HSE06 gives CsMo$_{3}$O$_{8}$ (space group P$\bar{3}$m1, No. 164) an E$_{form}$ of -2.0 eV per atom.

r2SCAN gives ScNbO4 (space group I41/a) a computed E$_{g}$ (direct) of 4.09 eV. In the lab, ScNbO4 (monoclinic wolframite-type, P2/c) shows a band gap of 4.8 eV (powder, UV-vis diffuse reflectance).

r2SCAN+U gives Cr$_{2}$CsF$_{6}$Rb (space group P4/m, No. 83) an average volume per atom of 16 Å^3/atom.

mBJ predicts that orthorhombic ZnSnN2 (space group Pna21) has a band gap calculated with the modified Becke–Johnson potential of 1.20 eV.

r2SCAN, from the Fermi surface gives NPbSm$_{3}$ (space group Pm$\bar{3}$m, No. 221) an average plasma frequency of 4.14 eV.

HSE06 gives Rb<sub>2</sub>KYF<sub>6</sub> (space group R-3) a computed bandgap energy of 8.5 eV.

r2SCAN predicts that Ni2BeH (space group I4mm) has an E$_{form}$ of -0.2 eV per atom.

r2SCAN gives EuBO$_{3}$ (europium orthoborate) (space group P$\bar{1}$, No. 2) a net magnetic moment μ of 1.2 Bohr magnetons per atom.

r2SCAN+U gives Cs12Fe2Mo4O21 (space group P1) an E$_{form}$ of -2.0 eV per atom.

r2SCAN fit to orders, mean field predicts that MnSe$_{4}$Tl$_{2}$ (space group I$\bar{4}$2d, No. 122) (transition: Néel) has a Néel temperature in the mean-field approximation from a fit to the energies of magnetic configurations of 126 K.

r2SCAN+rVV10 predicts that AlI$_{4}$NbSe$_{4}$ (space group P$\bar{1}$, No. 2) has a density ρ of 4.48 g/cm^3, a formation energy with respect to competing phases of 38 meV per atom, an E$_{coh}$ per atom of 3.32 eV per atom and a total density of states (TDOS) at E$_{F}$ of 0.39 per eV per atom.

r2SCAN gives GeIrMn (space group P$\bar{6}$2m, No. 189) a net magnetic moment μ of 1.3 Bohr magnetons per atom.